According to HSE06@PBE, a sheet of WMoS2Se2 [Cm] (3 layers) (remark: doubtful) has an electron affinity χ of 3.54 eV.
According to PBE+D4, the (010) surface plane of ordered Ga0.75Al0.25Sb [Cm] (4.3 Å thick layer) has an electron affinity χ of 3.81 eV.
At the HSE level, the (100) surface of PbSbO2Br [I4mm] (3.9 Å film) shows an electron affinity χ of 2.87 eV.
According to RPBE+D3(BJ), the (100) surface plane of ordered In0.4Al0.6P [Imm2] (4.0 Å thick layer) has an electron affinity χ of 3.60 eV.
According to PBE+D3(BJ), a two-dimensional (2D) nanosheet of ordered Bi2S1.5Te1.5 [C2/m] (1L) has an electron affinity χ of 4.71 eV.
At the PBE+D3(BJ) level, a sheet of WSSe [P-3m1] (4 layers) shows an electron affinity χ of 4.31 eV.
According to GGA-PBEsol, the (11-20) surface plane of ordered GaP0.5As0.5 [P3m1] (7.8 Å thick layer) has an electron affinity χ of 3.88 eV.
According to revTPSS, the (110) surface plane of sphalerite-type cadmium telluride (13.8 Å thick layer) has an electron affinity χ of 3.80 eV. When CdTe (F-43m) is measured, the electron affinity is 4.28 eV (p-type).
According to r2SCAN+D3(BJ), a two-dimensional (2D) nanosheet of β-indium monoselenide (2-layer slab) has an electron affinity χ of 4.42 eV. Measurements on InSe (layered, R3m) find an electron affinity of 4.45 eV (few layers).
According to GGA-PBE, a (110) film of AlSb (about 9 Å thick, with As for the outermost Sb) has an electron affinity χ of 4.08 eV.
At the GGA-PBE level, the (001) surface of thenardite (Na2SO4) [Fddd] (9.4 Å film) shows an electron affinity χ of 2.27 eV.
According to DFT-LDA, the (010) surface plane of tantala [Cmmm] (6.4 Å thick layer) has an electron affinity χ of 4.06 eV. Experimentally, Ta2O5 (phase not stated) has an electron affinity of 3.3 eV.
According to GGA-PBEsol, the (11-20) surface plane of Zn2Cd3S3Se2 [R3m] (8.1 Å thick layer) has an electron affinity χ of 4.16 eV.
According to GGA-PBEsol, the (10-11) surface plane of alpha-titanium sesquioxide (4.2 Å thick layer) has an electron affinity χ of 3.41 eV.
At the GGA-PBE level, the (11-20) surface of ferroelectric LiNbO3 [R3c] (7.8 Å film) shows an electron affinity χ of 4.12 eV. Experiment gives LiNbO3 (R3c) an electron affinity of 1.5 eV.
According to r²SCAN, the (010) surface plane of ordered In0.25Al0.75As [Cm] (10.2 Å thick layer) has an electron affinity χ of 3.83 eV.
At the r²SCAN level, the (11-20) surface plane of cadmium metagermanate [R-3c] (10.6 Å thick layer) (remark: doubtful: the cells may differ in a second way, such as a distortion that only some of them made, so their differences needn't come from the stated change) shows an electron affinity χ of 4.82 eV.
At the rev-vdW-DF2 level, a two-dimensional (2D) nanosheet of GaInSSe [R3m] (3-layer slab) (remark: doubtful) shows an electron affinity χ of 4.48 eV.
At the DFT-LDA level, a two-dimensional (2D) nanosheet of bismuth tribromide [C2/m] (2-layer slab) shows an electron affinity χ of 4.29 eV.
According to r²SCAN, the (001) surface plane of indium(III) oxide [C2/c] (10.6 Å thick layer) has an electron affinity χ of 4.72 eV. Experimentally, In2O3 (Ia-3) has an electron affinity of 4.5 eV.
According to AM05, the (11-20) surface plane of Ge3SSeTe [P3m1] (4.0 Å thick layer) has an electron affinity χ of 3.81 eV.
At the HSE06@PBE level, the (100) surface plane of ordered In0.5Ga0.5P [Pmn2_1] (6.0 Å thick layer) shows an electron affinity χ of 4.55 eV.
At the r²SCAN level, the (11-20) surface plane of CdMgSSe [P3m1] (8.3 Å thick layer) shows an electron affinity χ of 3.72 eV.
According to r²SCAN, the (110) surface of ThCl4 [I41/amd] (17.9 Å film) has an electron affinity χ of 4.46 eV.